compound  symmetry  system  functional  volume per atom [Å3/atom]  observed
GeN₈Si₄Ti  #6  -  DFT-r2SCAN  11.3  -
LiO₄V₂  #227  -1.5% (001) biaxial strain  DFT-r2SCAN  9.8  unstrained LiO4V2 (Fd-3m): volume = 10.00 Å³/atom (295 K, diffraction)
ordered In₀.₈₇₅Al₀.₁₂₅N  #6  -1% (001) biaxial strain  PET-OMAD-S (machine-learned potential)  14.6  -
Au₂CuNi₃Sn₆  #164  -  revPBE  19.9  -